Calculated properties

[DFT-PBE] tetragonal barium nickel phosphide BaNi2P2 (100) (No. 139), film thickness 4.0 Å: near-Fermi-level density of states (DOS, window half-width ≈ 0.2 eV) = 0.458 states/eV per atom
[PET-OMAD-S (machine-learned potential)] GeSi2C2Sn (P3m1), neutral Si vacancy (next to 4 Ge), 36-atom cell, from the pure elements: E_f = -0.4 eV
[SevenNet-0 (machine-learned potential)] AlN (Fm-3m): speed of sound (longitudinal, polycrystalline) = 10.77 km/s, transverse elastic wave velocity in the polycrystal = 6.085 km/s, Debye temperature from elastic constants = 991.7 K; vs measured: AlN (P63mc): longitudinal speed of sound = 10.4 km/s, transverse speed of sound = 6.396 km/s (single crystal, average of measured single-crystal elastic constants); AlN (wurtzite, P63mc): Debye temperature = 680 °C, or 953 K
[PET-OMat-S+D3(BJ) (machine-learned potential)] beta-zirconium chloronitride, two-dimensional (2D) nanosheet, 2-layer: cleavage energy E_cl = 0.3 J/m2
[PET-OMat-S+D3(BJ) (machine-learned potential)] PbSb2O6-type SrSb2O6 (P-31m), (11-20) surface, 10.7 Å film: surface energy σ = 1.4 J/m2
[DFT-PBE] tetragonal ZrLiSiAs (100) (No. 129), film thickness 7.3 Å (remark: doubtful: it includes the strain energy of another functional's geometry): surface energy σ = 1.7 J/m2
[DFT-PBE] orthorhombic TiSnSi2O8 (No. 71): cell parameter a = 5.776 angstrom, b lattice parameter = 6.337 angstrom, unit-cell parameter c = 6.438 angstrom
[DFT-PBEsol] rhombohedral gallium zinc aluminum oxide GaZnAlO4 (No. 160), neutral gallium-on-zinc antisite (Ga_{Zn}), supercell size: 28 atoms: mean outward relaxation of the nearest neighbours around the defect = -0.086 angstrom, maximum host-atom displacement Δr_max = 0.102 angstrom
[DFT-PBE] rock-salt vanadium monocarbide (001), film thickness 18.8 Å: near-Fermi-level density of states (DOS, window half-width ≈ 0.2 eV) = 0.569 states/eV per atom
[DFT-PBEsol] trigonal cadmium magnesium sulfide Cd2MgS3 (No. 156): E_form = -0.9 eV per atom
[SevenNet-0 (machine-learned potential)] Cd2ZnSeTe2 (Imm2), (010) surface, 6.5 Å film: surface energy σ = 0.2 J/m2
[PBE+D3(BJ)] trigonal Al3InN2As2 (No. 156) (remark: doubtful: it includes the strain energy of another functional's geometry): enthalpy of mixing ΔH_mix from the P3m1 end members Al2NAs and In2NAs = -12.76 meV per atom